Calculated properties

TiO₂ (rutile), (110) film at -1% biaxial strain, space group Imma, the ideal rutile cell's axes a ≤ b by DFT-PBEsol (remark: not checked against measurements) → lattice constant a 4.585 Å, lattice constant b 4.585 Å, lattice constant c 2.910 Å, volume per formula unit 30.58 Å³, largest deviation of a cell angle from 90° 0.9 degrees
TiN (titanium nitride) (Fm3̄m) by DFT-r2SCAN → lattice constant a 4.231 Å; vs expt.: a = 4.242 Å (X-ray diffraction)
h-BN-like Al₀.₈₃Sc₀.₁₇N with 4.17% La substitution on the cation sublattice, layers constrained to be planar, unstressed, disorder represented by a single Al₃₈Sc₈La₂N₄₈ quasirandom cell by r2SCAN+rVV10 (remark: not checked against measurements) → lattice constant a 3.409 Å, lattice constant c 4.289 Å
RhSi (Pnma) by DFT-r2SCAN → lattice constant a 5.548 Å, lattice constant b 3.093 Å, lattice constant c 6.380 Å; vs expt.: a = 5.553 Å (powder, on the paper's own axes)
perovskite-phase SrTiO₃ with Ca occupying 4 of the Sr sites in 8 formula units, one quasi-random cell, (001) film at -3% biaxial strain, space group P42mc, pseudocubic axes a ≤ b by r2SCAN+rVV10 (remark: not checked against measurements; for one orientation of the dopants) → lattice constant a 3.752 Å, lattice constant b 3.752 Å, lattice constant c 4.091 Å, volume per formula unit 57.58 Å³
Sn-substituted Pca2₁ Hf₀.₅Zr₀.₅O₂, 6.25% of cation sites, (001) film, -2% epitaxial strain, one Hf₁₅Zr₁₅Sn₂O₆₄ SQS supercell by DFT-r2SCAN (remark: not checked against measurements) → lattice constant a 5.170 Å, lattice constant b 4.946 Å, lattice constant c 5.142 Å
ordered Mg₀.₅Cd₀.₅Ag (Fm3̄m) by DFT-PBEsol → lattice constant a 6.583 Å; vs expt.: a = 6.639 Å (diffraction)
zinc-blende Al₀.₇₅Sc₀.₂₅N co-doped with 8.33% Hf on the cation sublattice and 8.33% C on the anion sublattice, unstressed, disorder represented by a single Al₃₂Sc₁₂Hf₄C₄N₄₄ quasirandom cell by r2SCAN+rVV10 (remark: not checked against measurements) → lattice constant a 4.552 Å
wurtzite AlN with Ge on 18.8% of the cation sites and compensating vacancies on 6.25% of the cation sites, stress-free, one quasi-random Al36Ge9N48 cell by DFT-HSE06 (remark: not checked against measurements) → lattice constant a 3.116 Å, lattice constant c 4.998 Å
TaN (tantalum nitride) (P6̄m2), WC-type, at a hydrostatic pressure of 8 GPa by RPBE → lattice constant a 2.939 Å, lattice constant c 2.893 Å
PbSnO₃ perovskite, space group R3c, zero stress, pseudocubic axes with a ≤ b ≤ c by DFT-PBEsol → lattice constant a 4.083 Å, lattice constant b 4.083 Å, lattice constant c 4.083 Å, volume per formula unit 68.08 Å³
AlN:Ca,Ge (12.5 and 12.5 cat%, respectively), layered hexagonal structure with the layers fixed flat, unstressed, disorder represented by a single Al₃₆Ca₆Ge₆N₄₈ quasirandom cell by DFT (LDA) (remark: not checked against measurements) → lattice constant a 3.360 Å, lattice constant c 4.240 Å
Hf₀.₅Zr₀.₅O₂ (polar orthorhombic, Pca2_1) with Y on 6.25% of cation sites and O-site vacancies of which 1.56% of O sites are compensating and 1.56% uncompensated, unstressed, disorder represented by a single Hf₁₅Zr₁₅Y₂O₆₂ quasirandom cell by DFT (LDA) (remark: not checked against measurements) → lattice constant a 5.209 Å, lattice constant b 5.012 Å, lattice constant c 5.033 Å
intermetallic Mg₂Au (Pnma), c > a > b by DFT-r2SCAN → lattice constant a 6.037 Å, lattice constant b 4.473 Å, lattice constant c 8.409 Å; vs expt.: a = 6.114, b = 4.52, c = 8.256 Å (diffraction, on the paper's own axes)
polar orthorhombic (Pca21) Hf0.5Zr0.5O2 with Ti on 6.25% of the cation sites, (111) film at -2% biaxial strain, one quasi-random Hf15Zr15Ti2O64 cell by DFT (LDA) (remark: not checked against measurements) → lattice constant a 5.139 Å, lattice constant b 4.941 Å, lattice constant c 4.965 Å
Ruddlesden-Popper Sr2TiO4 with 1 Sn for Ti in 4 formula units, stress-free, space group P4/m, the ideal Ruddlesden-Popper cell's axes a ≤ b by DFT (LDA) (remark: not checked against measurements) → lattice constant a 3.869 Å, lattice constant b 3.869 Å, lattice constant c 12.449 Å, volume per formula unit 93.18 Å³, mean bond angle at the anions that join octahedra 174.2 degrees
h-BN-like AlN with 16.7% B substitution on the cation sublattice, layers constrained to be planar, epitaxial constraint: wurtzite-phase (0001), biaxial strain -1%, single quasirandom configuration, Al₄₀B₈N₄₈ by r2SCAN+rVV10 (remark: not checked against measurements) → lattice constant a 2.988 Å, lattice constant c 4.909 Å
w-Al₀.₇₅Sc₀.₂₅N:B with B at 8.33% of cation sites, unstressed, disorder represented by a single Al₃₂Sc₁₂B₄N₄₈ quasirandom cell by DFT (LDA) (remark: not checked against measurements) → lattice constant a 3.186 Å, lattice constant c 4.903 Å
Zn/Zr co-doped rocksalt GaN with 25% Zn and 25% Zr on the cation sites, unstressed, disorder represented by a single Ga₂₄Zn₁₂Zr₁₂N₄₈ quasirandom cell by r2SCAN+rVV10 (remark: not checked against measurements) → lattice constant a 4.368 Å
wurtzite AlN with Sc on 29.2% of the cation sites, stress-free, one quasi-random Al34Sc14N48 cell by DFT-PBEsol → lattice constant a 3.245 Å, lattice constant c 4.992 Å
RP-type layered perovskite Ba₂TiO₄, (001) film at +2% biaxial strain, space group Cmcm, the ideal Ruddlesden-Popper cell's axes a ≤ b by DFT-PBEsol (remark: not checked against measurements) → lattice constant a 4.066 Å, lattice constant b 4.066 Å, lattice constant c 13.000 Å, volume per formula unit 107.44 Å³, mean bond angle at the anions that join octahedra 174.8 degrees
IrIn3 (P42/mnm) by DFT-r2SCAN → lattice constant a 7.039 Å, lattice constant c 7.262 Å; vs expt.: a = 6.993, c = 7.191 Å (single crystal, single-crystal XRD)
C (Fd3̄m), at a constant hydrostatic pressure of 8 GPa by DFT-PBEsol → lattice constant a 3.534 Å; vs expt.: C (diamond, Fd-3m): a = 3.567 Å (298 K, recovered after high-pressure laser heating, powder XRD)
Re₂C (rhenium carbide) (P6₃/mmc) by DFT-PBEsol → lattice constant a 2.8346 Å, lattice constant c 9.8245 Å; vs expt.: a = 2.842, c = 9.858 Å (powder XRD)
ZnO (wurtzite), (0001) growth plane, +2% biaxial strain by DFT-r2SCAN (remark: not checked against measurements) → lattice constant a 3.300 Å, lattice constant c 5.098 Å
w-ZnO:Mg with Mg at 16.7% of cation sites, (0001) film, -3% epitaxial strain, one Zn₄₀Mg₈O₄₈ SQS supercell by DFT-r2SCAN (remark: not checked against measurements) → lattice constant a 3.144 Å, lattice constant c 5.347 Å
wurtzite AlN with Zn on 8.33% of the cation sites and Si on 8.33% of the cation sites, (0001) film at -3% biaxial strain, one quasi-random Al40Zn4Si4N48 cell by DFT-PBEsol (remark: not checked against measurements) → lattice constant a 3.016 Å, lattice constant c 5.083 Å
rutile TiO₂/ZrO₂ (100) superlattice, 2/2 cation-layer stacking, stress-free Pc structure, axes of the ideal rutile cell by r2SCAN+rVV10 (remark: not checked against measurements) → lattice constant a 4.716 Å, lattice constant b 4.705 Å, lattice constant c 3.154 Å, volume per formula unit 34.99 Å³, largest deviation of a cell angle from 90° 0.2 degrees
(111)-oriented SrTiO₃/CaTiO₃ perovskite superlattice, P1̄ structure, 2/2 cation layers per period, no external stress, a ≤ b ≤ c in pseudocubic notation by DFT (LDA) (remark: not checked against measurements) → lattice constant a 3.805 Å, lattice constant b 3.816 Å, lattice constant c 3.817 Å, volume per formula unit 55.43 Å³, mean bond angle at the anions that join octahedra 160.2 degrees, largest deviation of a cell angle from 90° 0.3 degrees
layered hexagonal (held flat) AlN with Zn on 6.25% of the cation sites and W on 2.08% of the cation sites, stress-free, one quasi-random Al44Zn3WN48 cell by DFT (LDA) (remark: not checked against measurements) → lattice constant a 3.285 Å, lattice constant c 4.155 Å
h-BN-like AlN with 8.33% Y substitution on the cation sublattice, layers constrained to be planar, unstressed, disorder represented by a single Al₄₄Y₄N₄₈ quasirandom cell by DFT (LDA) (remark: not checked against measurements) → lattice constant a 3.335 Å, lattice constant c 4.196 Å
w-Al₀.₆₇Sc₀.₃₃N:La with La at 4.17% of cation sites, unstressed, disorder represented by a single Al₃₀Sc₁₆La₂N₄₈ quasirandom cell by r2SCAN+rVV10 (remark: not checked against measurements) → lattice constant a 3.297 Å, lattice constant c 5.040 Å